Computed values

potassium cobalt fluoride (KCoF₃) (P4/mmm), +1.5% axial strain in the [001] direction
functional: LDA
DOS within ~0.4 eV of EF: 0.697 states/eV per atom
max. atomic spin moment ms: 2.496 μB
experimental value: unstrained KCoF3 (P4/mmm): ordered moment 3.33 μB (powder, for Co, neutron diffraction)

PtSnNbTe₆ (R3)
functional: HSE06
remark: doubtful: it includes the strain energy of another functional's geometry
formation enthalpy: -0.31 eV atom⁻¹

Hg₃Mg₂CaO₆ (C2/m)
functional: v2-sregTM
remark: doubtful
electron effective mass: 0.54 m_0

Sn₂AuNi₃Sb (Cm), under biaxial strain of +3% in the (001) plane
functional: PBEsol
DOS within ~0.2 eV of EF: 0.480 states/eV per atom
energy relative to the unstrained structure: 15.29 meV per atom
average in-plane stress (tensile positive): 4.708 GPa

BiBa₂Sb₃O₈ (Cm)
functional: r2SCAN+D3(BJ)
formation enthalpy: -2.02 eV atom⁻¹

FeCs₂BrF₆ (I4/mmm), under uniaxial strain of +2.4% in the [110] direction, other dimensions fixed
functional: PBEsol
net magnetization: 0.50 μB per atom

GaSeBr₇ (Pc), +2% axial strain in the [100] direction
functional: r2SCAN+D3(BJ)
volume: 33.8 Å3/atom
experimental value: unstrained GaSeBr7 (Pc): volume 33.69 Å³/atom (208 K, diffraction)

Cd₂AgCu₃Si₂Se₄Te₄ (C2)
functional: HSE06
calculated minimum direct band gap: 1.078 eV

Nb₂TiSi₂C₅ (P3m1)
functional: PBEsol
formation enthalpy: 0.03 eV atom⁻¹

CuAuPt₄Co₂ (P4mm)
functional: MS1
net magnetization: 0.62 μB per atom

Au₇Nb (Fm3̄m)
functional: HSE06
calculated band-gap energy: 0.00 eV

In₄CdAl₃La₄Mg₄ (P4̄3m)
functional: r2SCAN
formation enthalpy: -0.34 eV atom⁻¹

W₃Ti₂Ta₃ (Immm), +1.6% axial strain in the [001] direction
functional: HSE06
calculated band-gap energy: 0.00 eV

IrMnHfGe (F4̄3m)
functional: MACE-MPA-0+D3(BJ) (machine-learned potential)
volume: 15.0 Å3/atom

Zn4P2ClI (R-3m)
functional: vdW-DF3-opt2
DOS within ~0.2 eV of EF: 0.191 states/eV per atom

strontium arsenide (Sr₃As₂) (R3̄c)
functional: PET-OMat-S (machine-learned potential)
remark: without LO-TO splitting
top zone-centre optical mode: 156 cm⁻¹

Co2AuSn (P4/mmm), -1% biaxial strain in the (100) plane
functional: MVS
net magnetization: 0.62 μB per atom

AuPTe (Cm), +1.2% axial strain in the [010] direction
functional: r2SCAN
remark: doubtful: it relaxed to a cell whose proportions differ from the given one's by over 8%
DOS within ~0.2 eV of EF: 0.235 states/eV per atom
average Fermi velocity: 6.476 10⁵ m/s
energy relative to the unstrained structure: 1.232 meV per atom
uniaxial stress σ (positive in tension): 1.342 GPa

Cr₂Ti₃ (R3̄m)
functional: MACE-MPA-0 (machine-learned potential)
frequency of the lowest Γ-point optical mode (negative values denote imaginary frequencies): 172.7 cm⁻¹

PbMgSSe (R-3m)
functional: PBEsol
calculated minimum direct band gap: 0.853 eV

KClF₆ (R3̄m), under biaxial strain of -0.8% in the (112̄0) plane
functional: DSH
calculated band-gap energy: 6.99 eV

Pd₃Ni₃Co₂ (P2/m), -2% axial strain in the [010] direction
functional: PBEsol
net magnetization: 0.81 μB per atom

Pt₂MoSe₅Te (Cm), under uniaxial strain of +1.5% in the [010] direction, other dimensions fixed
functional: PBE0
calculated band-gap energy: 1.05 eV

MnCdSSe (Pmm2), in the ferromagnetic phase
functional: LDA
max. atomic spin moment ms: 4.142 μB